Computed values

At the PBE+D3(BJ) level, monoclinic ZrSe₃ in P2₁/m, monoclinic (uniaxial strain ∥ [010]: +2%) shows a volume of 23.2 Å3/atom. Measurements on unstrained ZrSe3 (P21/m) find a volume of 23.74 Å³/atom (diffraction).
According to MACE-MPA-0 (machine-learned potential), monoclinic Ga₂AlAs₃ in Cm, monoclinic has a heat of formation of -0.40 eV atom⁻¹.